Relaxed structures from a DFT study of Nb on Mg's site in MgAl2O4 (Fd-3m)

They can include metastable forms and reference structures, such as a clean host or a free molecule. Learned potentials proposed many of the starting structures, and made any amorphous part.

A periodic cell (Al52Mg25NbO104, charge +3), relaxed in r2SCAN:
182
Lattice="12.1271 4.0424 0 4.0424 0 12.1271 0 -12.1271 4.0424" pbc="T T T"
Mg 9.107 1.007 1.006
O 10.016 -2.157 1.926
O 1.902 -2.119 1.897
O 4.141 0.115 1.9
O 12.244 0.078 1.904
Al 2.036 -4.073 2.028
Al 8.099 -2.033 2.032
Al 6.107 -0.018 2.032
Al 12.127 1.914 2.022
O 3.928 -4.153 2.131
O 6.182 -1.913 2.13
O 8.003 -0.116 2.133
O 10.255 2.166 2.108
Mg 7.05 -5.048 3.028
Mg 11.107 -1.014 3.034
Mg 3.056 -1.037 3.056
O 6.16 -8.205 3.936
O 3.926 -5.956 3.936
O 2.13 -4.14 3.927
O 7.989 -1.912 3.935
O 6.184 -0.106 3.925
O 12.043 2.166 3.896
Al 8.057 -8.09 4.033
Al 10.002 -6.06 4.044
Al 2.034 -6.036 4.04
O 12.074 -6.009 3.988
O 10.254 -4.189 3.958
Al 4.053 -4.041 4.048
Al 12.126 -3.94 4.045
Al 6.076 -2.026 4.048
Al 8.102 0.001 4.039
Al 10.113 2.023 4.044
O 1.898 0.12 4.136
O 10.019 0.129 4.144
O 8.22 1.923 4.135
O 4.138 -10.233 4.164
O 1.902 -7.994 4.169
O 10.016 -7.962 4.165
O 8.165 -6.175 4.159
O 5.956 -3.932 4.157
O 4.164 -2.135 4.157
O 12.244 -2.105 4.163
Mg 5.056 1.003 5.044
Nb 1.013 -11.119 5.054
Mg 5.048 -7.073 5.054
Mg 9.095 -3.035 5.058
Mg 13.14 1.015 5.058
O 5.985 -10.227 5.949
O 10.013 -6.181 5.947
O 12.246 -3.949 5.949
O 8.21 0.123 5.94
O 10.013 1.929 5.94
O 8.168 -7.969 5.95
O 1.907 -6.145 5.956
O 4.152 -3.929 5.955
O 5.958 -2.129 5.954
O 2.078 -10.052 6.12
Al 4.149 -10.11 6.066
Al 10.004 -8.085 6.067
O 12.073 -8.141 6.12
Al 2.022 -7.982 6.07
Al 8.052 -6.049 6.08
Al 6.059 -4.037 6.068
Al 4.05 -2.028 6.063
Al 12.113 -1.988 6.082
Al 10.111 0.011 6.066
Al 14.154 4.029 6.095
O 3.897 -8.234 6.152
O 6.161 -5.953 6.178
O 7.978 -4.154 6.181
O 2.131 -1.905 6.175
O 10.216 -1.91 6.173
O 3.926 -0.109 6.162
O 12.016 -0.097 6.178
Mg 7.093 -1.011 7.043
Mg 7.077 -9.098 7.086
Mg 3.038 -5.029 7.082
Mg 11.084 -5.021 7.11
O 3.897 -10.022 7.938
O 2.108 -8.234 7.942
O 10.252 -8.173 7.94
O 7.974 -5.957 7.977
O 6.169 -4.154 7.981
O 3.936 -1.907 7.977
O 12.013 -1.914 7.977
O 10.212 -0.106 7.977
Al 4.041 -8.087 8.081
Al 6.053 -6.066 8.082
Al 8.071 -4.035 8.098
Al 10.096 -2.007 8.095
Al 4.039 -0.015 8.058
Al 12.126 0.004 8.094
Al 14.146 2.01 8.09
Al 2.022 -10.106 8.191
Al 12.124 -8.087 8.192
O 5.935 -7.988 8.175
O 4.134 -6.192 8.18
O 12.244 -6.183 8.183
O 9.978 -3.914 8.216
O 8.179 -2.114 8.213
O 5.957 0.112 8.161
O 14.037 0.108 8.199
O 12.24 1.911 8.202
Mg 9.098 -7.072 9.098
Mg 5.052 -3.033 9.096
Mg 13.135 -3.032 9.095
Mg 9.097 1.012 9.097
O 4.14 -7.996 9.973
O 12.238 -7.972 10.028
O 5.94 -6.191 9.983
O 14.031 -6.181 10.026
O 8.177 -3.919 10.015
O 9.982 -2.116 10.017
Al 6.071 -0.004 9.999
O 4.169 0.119 10.014
O 12.24 0.104 10.002
O 14.037 1.899 9.996
Al 8.096 -10.099 10.095
Al 6.062 -8.091 10.092
Al 4.035 -6.078 10.097
Al 12.111 -6.05 10.142
Al 10.099 -4.034 10.123
Al 8.086 -2.022 10.109
Al 14.146 -0.013 10.105
Al 12.131 2.013 10.102
O 6.179 -9.998 10.192
O 7.975 -8.195 10.206
O 10.216 -5.95 10.216
O 3.937 -4.161 10.217
O 12.021 -4.153 10.22
O 14.258 -1.925 10.218
O 10.217 2.127 10.223
O 6.153 -1.878 10.251
O 7.943 -0.09 10.253
Mg 3.033 -9.086 11.117
Mg 11.111 -9.103 11.144
Mg 7.073 -5.088 11.101
Mg 11.151 -1.03 11.12
Mg 15.138 3.006 11.094
O 7.976 -10 12.012
O 6.169 -8.206 12.009
O 14.267 -8.195 12.034
O 3.934 -5.981 12.014
O 12.016 -5.953 12.033
O 10.216 -4.15 12.025
O 7.941 -1.879 12.041
O 14.268 -0.121 12.024
O 12.032 2.138 12.021
Al 6.082 -10.099 12.088
Al 8.089 -8.082 12.117
Al 10.1 -6.063 12.135
Al 4.035 -4.085 12.111
Al 12.128 -4.048 12.141
Al 6.068 -2.132 12.122
Al 14.155 -2.038 12.131
O 6.12 -0.058 12.073
Al 8.196 -0.009 12.126
Al 10.136 2.023 12.116
O 4.162 -10.224 12.209
O 9.996 -7.974 12.238
O 8.192 -6.177 12.236
O 5.952 -3.97 12.238
O 4.166 -2.122 12.246
O 10.034 0.107 12.242
O 14.051 -3.955 12.259
O 12.254 -2.148 12.254
Mg 5.06 -7.086 13.138
Mg 13.136 -7.077 13.146
Mg 9.097 -3.034 13.143
Al 4.045 -10.107 14.045
O 8.198 -7.974 14.029
O 9.992 -6.177 14.042
O 5.948 -10.229 14.053
Al 10.104 -8.084 14.141
Al 8.091 -6.068 14.144
O 12.254 -3.95 14.059
Al 14.151 -4.049 14.153
O 3.958 -8.234 14.297
O 12.019 -8.194 14.268
O 6.172 -5.969 14.268
O 14.297 -5.979 14.297
Mg 7.1 -9.074 15.137

A periodic cell (Al52Mg25NbO104, charge +1, atomic moments summing to 1.7 μB), relaxed in r2SCAN:
182
Lattice="12.1271 4.0424 0 4.0424 0 12.1271 0 -12.1271 4.0424" pbc="T T T"
Mg 9.088 1.006 1.008
O 1.906 -2.118 1.907
O 9.993 -2.127 1.909
O 4.14 0.117 1.905
O 12.238 0.101 1.909
Al 2.026 -4.048 2.025
Al 8.081 -2.019 2.02
Al 6.07 -0.004 2.026
Al 12.114 1.976 2.034
O 3.931 -4.149 2.132
O 6.168 -1.909 2.13
O 7.973 -0.11 2.133
O 10.207 2.124 2.135
Mg 7.069 -5.047 3.027
Mg 3.048 -1.025 3.047
Mg 11.107 -1.009 3.032
O 6.169 -8.196 3.931
O 3.931 -5.954 3.931
O 11.976 -5.911 3.891
O 2.131 -4.148 3.93
O 10.207 -4.143 3.926
O 7.971 -1.91 3.931
O 6.168 -0.109 3.931
O 12.012 2.124 3.94
Al 8.077 -8.087 4.036
Al 2.026 -6.055 4.038
Al 10.058 -6.05 4.029
Al 4.046 -4.044 4.046
Al 12.114 -3.994 4.029
Al 6.066 -2.023 4.044
Al 8.081 -0.001 4.044
O 1.907 0.116 4.14
Al 10.096 2.014 4.051
O 4.14 -10.219 4.156
O 1.907 -7.985 4.157
O 10.008 -7.969 4.156
O 8.183 -6.173 4.152
O 5.954 -3.933 4.154
O 4.157 -2.136 4.158
O 12.239 -2.12 4.153
O 9.993 0.109 4.155
O 8.191 1.911 4.155
Nb 1.009 -11.115 5.053
Mg 5.059 -7.066 5.051
Mg 9.088 -3.025 5.053
Mg 5.059 1.011 5.06
Mg 13.139 1.005 5.059
O 10.008 -6.178 5.948
O 12.242 -3.943 5.948
O 5.963 -10.216 5.951
O 8.184 -7.973 5.951
O 1.911 -6.162 5.952
O 4.153 -3.933 5.955
O 5.955 -2.132 5.955
O 8.192 0.111 5.954
O 9.993 1.911 5.957
Al 4.089 -10.092 6.075
Al 10.059 -8.096 6.075
Al 2.034 -8.037 6.076
Al 8.077 -6.057 6.068
Al 6.064 -4.041 6.064
Al 4.045 -2.024 6.066
Al 12.122 -2.012 6.068
Al 2.025 -0.004 6.07
Al 10.103 0 6.065
O 2.172 -9.954 6.214
O 3.941 -8.185 6.178
O 11.977 -8.235 6.214
O 6.174 -5.951 6.175
O 7.979 -4.153 6.173
O 2.131 -1.909 6.171
O 10.217 -1.914 6.172
O 3.93 -0.11 6.17
O 12.015 -0.109 6.174
Mg 7.074 -9.094 7.083
Mg 3.035 -5.047 7.078
Mg 11.101 -5.036 7.089
Mg 7.077 -1.013 7.068
O 3.941 -9.99 7.982
O 2.136 -8.185 7.983
O 10.206 -8.199 7.982
O 7.978 -5.953 7.973
O 6.176 -4.152 7.973
O 3.932 -1.909 7.976
O 12.017 -1.913 7.972
O 10.215 -0.111 7.973
Al 2.034 -10.092 8.131
Al 4.051 -8.074 8.093
Al 12.114 -8.096 8.131
Al 6.065 -6.06 8.086
Al 8.082 -4.04 8.085
Al 10.104 -2.018 8.085
Al 4.038 -0.004 8.077
Al 12.126 0.001 8.083
Al 14.145 2.019 8.081
O 5.956 -7.971 8.197
O 4.154 -6.168 8.197
O 12.242 -6.178 8.182
O 9.99 -3.926 8.199
O 8.194 -2.129 8.193
O 5.952 0.113 8.184
O 14.037 0.111 8.192
O 12.234 1.912 8.192
Mg 9.088 -7.072 9.102
Mg 5.052 -3.036 9.088
Mg 13.136 -3.023 9.101
Mg 9.102 1.013 9.088
O 4.153 -7.97 9.998
O 12.238 -7.973 10.006
O 5.954 -6.171 9.997
O 14.037 -6.174 10.006
O 8.193 -3.933 9.995
O 9.997 -2.13 9.995
O 4.156 0.116 10.007
O 12.235 0.11 9.993
O 14.032 1.907 9.989
Al 8.083 -10.105 10.109
Al 6.065 -8.081 10.108
Al 4.042 -6.059 10.106
Al 12.121 -6.057 10.113
Al 10.104 -4.04 10.107
Al 8.092 -2.027 10.098
Al 6.075 -0.011 10.059
Al 14.146 0 10.102
Al 12.124 2.02 10.1
O 6.173 -9.992 10.217
O 7.974 -8.194 10.219
O 10.217 -5.953 10.211
O 12.018 -4.152 10.211
O 3.933 -4.146 10.217
O 6.177 -1.917 10.208
O 14.258 -1.906 10.216
O 7.982 -0.112 10.208
O 10.213 2.133 10.216
Mg 3.031 -9.085 11.116
Mg 11.111 -9.098 11.121
Mg 7.077 -5.057 11.113
Mg 11.121 -1.013 11.111
Mg 15.143 3.016 11.101
O 7.973 -9.995 12.022
O 6.172 -8.194 12.021
O 14.259 -8.194 12.02
O 3.93 -5.951 12.015
O 12.016 -5.95 12.015
O 10.216 -4.152 12.014
O 7.982 -1.917 12.012
O 6.213 -0.149 11.977
O 14.258 -0.104 12.016
O 12.02 2.135 12.014
Al 6.068 -10.099 12.12
Al 8.087 -8.08 12.124
Al 10.106 -6.061 12.125
Al 4.036 -4.048 12.121
Al 12.124 -4.039 12.124
Al 6.076 -2.067 12.115
Al 14.145 -2.017 12.125
Al 8.131 -0.011 12.114
O 4.152 -10.216 12.227
O 9.998 -7.972 12.235
O 8.196 -6.17 12.235
O 5.952 -3.942 12.238
O 14.035 -3.928 12.234
O 4.157 -2.118 12.242
O 12.236 -2.128 12.236
O 10.006 0.113 12.237
Mg 5.054 -7.066 13.131
Mg 13.13 -7.074 13.13
Mg 9.101 -3.038 13.138
O 8.2 -7.967 14.032
O 9.998 -6.17 14.037
O 12.232 -3.929 14.035
O 5.947 -10.22 14.05
Al 4.029 -10.092 14.101
Al 10.108 -8.08 14.143
Al 8.089 -6.059 14.145
Al 14.138 -4.032 14.139
O 3.927 -8.185 14.25
O 14.249 -5.947 14.249
O 12.019 -8.193 14.259
O 6.174 -5.955 14.26
Mg 7.089 -9.078 15.142
Al 10.112 -10.101 16.163

A periodic cell (Al52Mg25NbO104, charge -1, atomic moments summing to 2.7 μB), relaxed in r2SCAN:
182
Lattice="12.1271 4.0424 0 4.0424 0 12.1271 0 -12.1271 4.0424" pbc="T T T"
Mg 9.086 1.006 1.014
O 1.913 -2.145 1.899
O 9.985 -2.12 1.907
O 4.149 0.126 1.909
O 12.234 0.11 1.912
Al 2.021 -4.034 2.016
Al 8.078 -2.016 2.021
Al 6.063 -0.003 2.022
Al 12.119 2.025 2.027
O 3.934 -4.152 2.126
O 6.168 -1.909 2.133
O 7.971 -0.113 2.138
O 10.186 2.106 2.147
Mg 7.065 -5.048 3.019
Mg 2.996 -0.984 3.016
Mg 11.104 -1 3.028
O 11.897 -5.956 3.784
O 6.183 -8.198 3.936
O 3.935 -5.932 3.936
O 2.131 -4.137 3.93
O 10.203 -4.137 3.914
O 7.971 -1.911 3.934
O 6.172 -0.113 3.936
Al 8.081 -8.088 4.039
Al 10.072 -6.066 4.008
Al 2.015 -6.031 4.043
Al 4.041 -4.031 4.031
Al 12.134 -4.04 4.025
Al 6.057 -2.017 4.038
Al 8.082 0 4.048
Al 10.104 2.021 4.049
O 12.006 2.112 3.96
O 9.97 -7.982 4.141
O 8.174 -6.173 4.137
O 5.951 -3.925 4.144
O 4.142 -2.121 4.14
O 4.231 -10.209 4.16
O 1.92 -7.885 4.158
O 12.225 -2.105 4.151
O 1.918 0.123 4.195
O 9.987 0.107 4.162
O 8.189 1.908 4.166
Nb 1.216 -10.884 5.049
Mg 5.064 -7.059 5.036
Mg 9.102 -3.029 5.049
Mg 5.074 0.999 5.08
Mg 13.135 1.006 5.06
O 8.184 -7.976 5.95
O 9.965 -6.174 5.935
O 4.155 -3.928 5.946
O 5.949 -2.132 5.944
O 5.986 -10.219 5.975
O 1.912 -6.128 5.969
O 12.249 -3.893 5.952
O 8.189 0.107 5.958
O 9.99 1.906 5.965
Al 4.103 -10.069 6.101
Al 10.103 -8.089 6.066
Al 2.048 -8.018 6.099
Al 8.083 -6.065 6.054
Al 6.068 -4.041 6.055
Al 4.035 -2.024 6.053
Al 12.124 -2.005 6.058
Al 10.101 0.001 6.069
Al 14.138 4.029 6.076
O 11.948 -8.263 6.235
O 3.976 -8.145 6.204
O 6.177 -5.946 6.167
O 7.976 -4.15 6.159
O 2.127 -1.923 6.177
O 10.215 -1.904 6.171
O 3.927 -0.121 6.169
O 12.012 -0.102 6.181
O 2.259 -9.869 6.412
Mg 11.174 -5.109 7.023
Mg 7.085 -9.084 7.095
Mg 3.046 -5.038 7.088
Mg 7.087 -1.035 7.066
O 10.189 -8.2 8.001
O 2.166 -8.121 8.049
O 7.979 -5.951 7.968
O 6.187 -4.149 7.96
O 3.93 -1.926 7.962
O 12.018 -1.901 7.976
O 10.215 -0.112 7.976
O 4 -9.953 8.05
Al 4.066 -8.054 8.115
Al 12.122 -8.081 8.088
Al 6.076 -6.048 8.088
Al 8.109 -4.051 8.067
Al 10.118 -2.036 8.074
Al 4.038 -0.013 8.064
Al 12.124 0.003 8.088
Al 14.15 2.017 8.089
Al 2.052 -10.066 8.198
O 5.977 -7.948 8.212
O 4.174 -6.142 8.211
O 10.026 -3.958 8.171
O 8.218 -2.148 8.175
O 5.952 0.094 8.15
O 14.038 0.113 8.203
O 12.238 1.911 8.197
O 12.247 -6.163 8.254
Mg 9.089 -7.065 9.103
Mg 5.047 -3.052 9.074
Mg 13.119 -3.006 9.123
Mg 9.1 1.019 9.089
O 4.144 0.096 9.946
O 12.231 -7.98 10.018
O 4.173 -7.944 10.021
O 5.969 -6.151 10.005
O 8.214 -3.948 9.979
O 10.009 -2.146 9.982
Al 6.066 -0.024 10.046
O 12.238 0.113 9.997
O 14.043 1.919 10.002
Al 8.088 -10.101 10.111
Al 6.078 -8.066 10.116
O 14.039 -6.171 10.055
Al 12.114 -6.07 10.129
Al 4.051 -6.046 10.117
Al 10.113 -4.054 10.093
Al 8.095 -2.034 10.088
Al 14.148 0.01 10.114
Al 12.131 2.026 10.105
O 6.184 -9.984 10.216
O 7.981 -8.187 10.229
O 10.206 -5.958 10.233
O 12.014 -4.153 10.231
O 3.929 -4.145 10.22
O 6.2 -1.963 10.153
O 14.258 -1.895 10.225
O 7.997 -0.124 10.183
O 10.227 2.123 10.212
Mg 3.037 -9.061 11.125
Mg 11.104 -9.099 11.125
Mg 7.094 -5.046 11.12
Mg 11.109 -1.012 11.106
Mg 15.18 3.054 11.129
O 6.173 -0.225 11.877
O 7.978 -9.998 12.011
O 6.172 -8.189 12.014
O 14.252 -8.209 12.014
O 11.996 -5.952 12.027
O 3.929 -5.943 12.024
O 10.205 -4.155 12.02
O 7.99 -1.926 11.996
O 14.251 -0.106 12.021
O 12.019 2.124 12.014
Al 6.064 -10.108 12.108
Al 10.091 -6.067 12.14
Al 4.035 -4.038 12.133
Al 12.115 -4.035 12.131
Al 6.06 -2.05 12.094
Al 14.141 -2.01 12.128
Al 8.083 0.004 12.105
Al 10.127 2.013 12.128
O 4.144 -10.224 12.196
Al 8.074 -8.095 12.152
O 5.953 -3.942 12.228
O 14.025 -3.911 12.228
O 4.144 -2.149 12.23
O 12.226 -2.121 12.235
O 10.008 0.096 12.243
O 9.984 -7.982 12.253
O 8.186 -6.182 12.253
Mg 5.064 -7.06 13.136
Mg 13.117 -7.09 13.118
Mg 9.093 -3.028 13.138
O 5.946 -10.23 13.965
O 9.981 -6.184 14.049
O 12.221 -3.918 14.033
Al 4.021 -10.107 14.086
O 8.165 -8.001 14.07
Al 14.14 -4.035 14.136
O 3.924 -8.174 14.225
Al 10.085 -8.099 14.162
Al 8.071 -6.078 14.163
O 14.205 -5.929 14.193
O 12.007 -8.198 14.254
O 6.17 -5.933 14.255
Mg 6.989 -9.176 15.244

A periodic cell (Al52Mg25NbO104, charge -2, atomic moments summing to 2.1 μB), relaxed in r2SCAN:
182
Lattice="12.1271 4.0424 0 4.0424 0 12.1271 0 -12.1271 4.0424" pbc="T T T"
Mg 9.079 1.041 0.994
O 1.905 -2.119 1.899
O 10.017 -2.145 1.927
O 4.151 0.121 1.919
O 12.234 0.125 1.915
Al 2.022 -4.016 2.005
Al 8.103 -2.019 2.022
Al 6.063 -0.003 2.013
Al 12.11 2.04 2.012
O 3.935 -4.132 2.098
O 6.189 -1.907 2.127
O 7.986 -0.11 2.126
O 10.179 2.092 2.171
Mg 7.076 -5.058 3.007
Mg 3.007 -0.985 3.012
Mg 11.139 -1.019 3.045
O 6.112 -8.206 3.932
O 3.977 -5.875 3.913
O 10.242 -4.248 3.941
O 2.145 -4.101 3.912
O 8.004 -1.913 3.935
O 6.194 -0.111 3.926
O 12.013 2.136 3.942
Al 10.041 -6.167 4.014
Al 4.067 -4.01 4.004
Al 6.085 -2.015 4.028
Al 8.105 0 4.035
Al 7.981 -8.122 4.085
Al 2.056 -5.98 4.071
O 5.976 -3.912 4.126
O 4.163 -2.112 4.115
O 1.904 0.134 4.147
Al 10.111 2.018 4.05
O 4.159 -10.214 4.162
O 9.768 -8.159 4.233
O 8.129 -6.204 4.15
Al 12.267 -4.122 4.172
O 12.271 -2.118 4.179
O 10.011 0.107 4.161
O 8.193 1.906 4.16
O 2.109 -7.778 4.258
Nb 0.896 -10.688 4.948
Mg 5.03 -7.04 5.041
Mg 9.151 -3.061 5.037
Mg 13.135 1.023 5.044
Mg 5.082 1.001 5.059
O 4.17 -3.914 5.917
O 5.964 -2.124 5.921
O 8.207 0.115 5.941
O 5.954 -10.228 5.965
O 8.074 -7.98 6.01
O 9.897 -6.232 5.955
O 1.969 -6.017 6.002
Al 6.074 -4.025 6.049
Al 4.035 -2.03 6.016
O 9.994 1.917 5.955
Al 14.134 4.037 6.044
Al 4.076 -10.071 6.09
Al 10.029 -8.125 6.078
Al 2.1 -7.943 6.142
Al 8.044 -6.079 6.065
O 12.348 -3.735 6.142
Al 12.173 -1.938 6.095
O 3.927 -0.128 6.118
Al 10.106 0.011 6.072
O 11.94 -8.238 6.187
O 4.009 -8.134 6.25
O 6.149 -5.923 6.179
O 7.977 -4.144 6.158
O 2.122 -1.91 6.15
O 10.234 -1.889 6.17
O 12.015 -0.059 6.192
O 2.246 -9.873 6.293
Mg 11.208 -5.113 6.909
Mg 7.131 -1.056 7.031
Mg 7.025 -9.112 7.127
Mg 3.088 -4.963 7.129
O 3.934 -1.959 7.891
O 3.979 -9.97 8.029
O 10.184 -8.204 7.997
O 7.957 -5.934 7.983
O 6.181 -4.119 7.967
O 12.027 -1.826 8.023
O 10.209 -0.09 7.976
Al 4.087 -0.047 7.988
Al 2.039 -10.061 8.129
O 2.195 -8.131 8.06
Al 4.076 -8.057 8.137
Al 12.11 -8.062 8.059
Al 6.066 -6.026 8.103
Al 8.12 -4.044 8.064
Al 10.139 -2.029 8.072
Al 12.12 0.045 8.112
O 6.015 0.092 8.072
Al 14.157 2.045 8.096
O 5.968 -7.936 8.237
O 12.241 -6.152 8.225
O 4.172 -6.129 8.234
O 10.044 -3.957 8.152
O 8.238 -2.147 8.18
O 14.04 0.154 8.225
O 12.233 1.942 8.205
Mg 9.086 -7.052 9.088
Mg 5.041 -3.003 9.089
Mg 13.129 -2.993 9.104
Mg 9.074 1.021 9.083
O 4.24 -0.086 9.772
O 12.227 -7.973 9.992
O 4.168 -7.942 10.038
O 14.042 -6.172 10.014
O 5.963 -6.137 10.021
O 8.233 -3.945 9.979
O 10.025 -2.145 9.984
Al 6.086 -0.051 10.032
O 12.24 0.147 10.019
O 14.051 1.971 10.024
Al 8.09 -10.092 10.1
Al 6.074 -8.052 10.129
Al 12.123 -6.061 10.102
Al 4.048 -6.035 10.133
Al 10.133 -4.053 10.075
Al 8.115 -2.037 10.1
Al 14.153 0.051 10.132
Al 12.125 2.049 10.123
O 6.186 -9.972 10.193
O 7.978 -8.173 10.222
O 10.214 -5.954 10.218
O 3.934 -4.127 10.227
O 12.032 -4.146 10.223
O 6.23 -1.962 10.177
O 14.261 -1.878 10.23
O 8.003 -0.136 10.187
O 10.19 2.128 10.202
Mg 3.033 -9.085 11.127
Mg 11.103 -9.086 11.115
Mg 7.09 -5.021 11.123
Mg 11.118 -1 11.113
Mg 15.208 3.229 11.168
O 6.19 -0.164 11.941
O 7.984 -9.986 11.99
O 6.165 -8.193 12.019
O 14.259 -8.204 11.98
O 11.999 -5.957 12.006
O 3.938 -5.934 12.041
O 10.223 -4.152 12.01
O 7.994 -1.924 12.008
O 14.255 -0.096 12.034
O 11.929 2.094 12.02
Al 6.072 -10.129 12.088
Al 8.066 -8.085 12.144
Al 10.093 -6.061 12.125
Al 4.036 -4.011 12.135
Al 12.136 -4.04 12.131
Al 6.057 -2.007 12.107
Al 14.155 -2.01 12.136
Al 8.054 0.002 12.12
Al 10.063 2 12.111
O 4.159 -10.257 12.173
O 9.975 -7.974 12.239
O 8.184 -6.17 12.24
O 5.948 -3.914 12.229
O 14.042 -3.907 12.226
O 4.138 -2.116 12.227
O 12.243 -2.116 12.24
O 9.976 0.091 12.237
Mg 13.093 -7.119 13.1
Mg 9.115 -3.022 13.127
Mg 5.043 -7.092 13.174
O 5.964 -10.287 13.94
O 9.976 -6.178 14.032
O 12.231 -3.913 14.033
Al 4.023 -10.212 14.083
O 8.141 -7.992 14.054
O 14.151 -5.927 14.142
Al 10.056 -8.097 14.152
Al 8.066 -6.065 14.151
Al 14.174 -4.078 14.162
O 3.954 -8.289 14.271
O 11.963 -8.197 14.261
O 6.166 -5.92 14.257
Mg 6.91 -9.156 15.241
O 15.67 -6.899 15.668

A periodic cell (Al52Mg25NbO104, atomic moments summing to 2.2 μB), relaxed in r2SCAN with forces of up to 0.16 eV/Å left:
182
Lattice="12.1271 4.0424 0 4.0424 0 12.1271 0 -12.1271 4.0424" pbc="T T T"
Mg 9.09 1.004 1.011
O 1.919 -2.136 1.901
O 9.989 -2.121 1.903
O 4.137 0.124 1.9
O 12.239 0.113 1.906
Al 2.024 -4.04 2.021
Al 8.079 -2.017 2.018
Al 6.068 -0.003 2.027
Al 12.123 2.025 2.024
O 3.935 -4.154 2.131
O 6.167 -1.909 2.132
O 7.974 -0.112 2.135
O 10.199 2.114 2.136
Mg 7.064 -5.047 3.02
Mg 3.025 -1.008 3.032
Mg 11.105 -0.995 3.023
O 6.182 -8.195 3.936
O 3.933 -5.939 3.937
O 11.905 -5.89 3.869
O 2.133 -4.137 3.933
O 10.192 -4.121 3.912
O 7.969 -1.909 3.931
O 6.169 -0.111 3.932
O 12.011 2.116 3.949
Al 8.083 -8.085 4.038
Al 2.021 -6.033 4.043
Al 10.052 -6.045 4.024
Al 4.046 -4.035 4.04
Al 12.112 -3.986 4.017
Al 6.061 -2.02 4.042
Al 8.082 0 4.045
Al 10.104 2.02 4.045
O 9.987 -7.965 4.144
O 8.176 -6.167 4.146
O 5.954 -3.929 4.149
O 4.221 -10.218 4.157
O 1.907 -7.903 4.156
O 4.15 -2.126 4.15
O 12.224 -2.101 4.157
O 1.917 0.119 4.163
O 9.99 0.108 4.157
O 8.193 1.908 4.159
Nb 1.179 -10.943 4.88
Mg 5.063 -7.063 5.04
Mg 9.088 -3.021 5.053
Mg 5.06 1.006 5.061
Mg 13.135 1.009 5.061
O 8.195 -7.97 5.949
O 9.986 -6.167 5.943
O 12.247 -3.943 5.94
O 5.981 -10.221 5.967
O 1.905 -6.144 5.966
O 4.154 -3.928 5.953
O 5.953 -2.131 5.95
O 8.194 0.108 5.954
O 9.994 1.908 5.959
Al 4.097 -10.081 6.079
Al 10.105 -8.089 6.068
Al 2.043 -8.028 6.078
Al 8.081 -6.062 6.063
Al 6.066 -4.04 6.06
Al 4.042 -2.021 6.061
Al 12.123 -2.012 6.068
Al 10.105 0.001 6.065
Al 8.088 2.024 6.062
Al 14.146 4.037 6.068
O 3.955 -8.169 6.18
O 11.969 -8.24 6.22
O 6.174 -5.948 6.172
O 7.976 -4.15 6.169
O 2.131 -1.913 6.175
O 10.218 -1.913 6.173
O 3.93 -0.114 6.171
O 12.015 -0.107 6.179
O 2.192 -9.931 6.286
Mg 7.089 -9.087 7.084
Mg 11.119 -5.061 7.07
Mg 3.039 -5.041 7.082
Mg 7.083 -1.022 7.066
O 3.963 -9.976 7.999
O 2.148 -8.163 7.999
O 10.198 -8.2 7.992
O 7.978 -5.952 7.972
O 6.179 -4.151 7.968
O 3.931 -1.912 7.975
O 12.018 -1.912 7.974
O 10.217 -0.112 7.974
Al 2.038 -10.087 8.14
Al 4.056 -8.069 8.096
Al 12.122 -8.088 8.084
Al 6.069 -6.056 8.085
Al 8.092 -4.045 8.077
Al 10.111 -2.025 8.08
Al 4.038 -0.005 8.077
Al 12.127 0.002 8.084
Al 14.147 2.022 8.085
O 5.965 -7.963 8.197
O 4.161 -6.16 8.198
O 12.245 -6.168 8.205
O 10.004 -3.939 8.188
O 8.205 -2.138 8.185
O 5.948 0.098 8.165
O 14.039 0.115 8.196
O 12.237 1.914 8.191
Mg 9.088 -7.073 9.1
Mg 5.052 -3.039 9.084
Mg 13.133 -3.021 9.105
Mg 9.105 1.023 9.084
O 4.16 -7.96 10.002
O 12.237 -7.975 9.999
O 5.96 -6.164 9.997
O 14.038 -6.171 10.016
O 8.202 -3.942 9.987
O 10.006 -2.139 9.987
Al 6.087 -0.013 10.049
O 4.163 0.122 10.007
O 12.239 0.112 9.992
O 14.041 1.917 9.996
Al 6.07 -8.075 10.105
Al 4.046 -6.054 10.107
Al 12.12 -6.067 10.11
Al 10.108 -4.049 10.101
Al 8.099 -2.033 10.092
Al 14.149 0.007 10.105
Al 12.132 2.026 10.1
O 6.177 -9.99 10.207
O 7.976 -8.192 10.222
O 10.212 -5.958 10.218
O 12.016 -4.155 10.216
O 3.932 -4.147 10.214
O 6.193 -1.933 10.183
O 14.259 -1.902 10.215
O 7.999 -0.115 10.192
O 10.228 2.127 10.213
Mg 3.03 -9.075 11.113
Mg 11.111 -9.094 11.116
Mg 7.089 -5.059 11.114
Mg 11.123 -1.016 11.104
Mg 15.159 3.034 11.121
O 7.975 -9.999 12.008
O 6.169 -8.192 12.009
O 14.258 -8.198 12.02
O 12.009 -5.954 12.017
O 3.93 -5.947 12.015
O 10.212 -4.158 12.014
O 8.006 -1.933 11.998
O 6.237 -0.221 11.951
O 14.256 -0.105 12.014
O 12.029 2.131 12.013
Al 6.064 -10.105 12.099
Al 8.077 -8.094 12.142
Al 10.1 -6.069 12.131
Al 4.038 -4.041 12.126
Al 12.12 -4.041 12.123
Al 6.083 -2.075 12.107
Al 14.144 -2.014 12.122
Al 8.14 -0.012 12.103
Al 10.134 2.021 12.126
O 4.141 -10.221 12.21
O 9.988 -7.981 12.245
O 8.19 -6.183 12.247
O 5.958 -3.949 12.231
O 14.031 -3.921 12.229
O 4.162 -2.136 12.229
O 12.232 -2.128 12.232
O 10.024 0.099 12.243
Mg 5.065 -7.059 13.127
Mg 13.127 -7.078 13.128
Mg 9.103 -3.041 13.141
O 5.95 -10.22 13.969
O 9.986 -6.182 14.042
O 12.226 -3.924 14.03
Al 4.028 -10.082 14.094
O 8.17 -7.998 14.063
Al 14.136 -4.029 14.135
O 3.928 -8.169 14.233
Al 10.092 -8.093 14.156
Al 8.077 -6.077 14.157
O 14.235 -5.934 14.226
O 12.014 -8.194 14.256
O 6.17 -5.941 14.26
Mg 7.011 -9.156 15.221
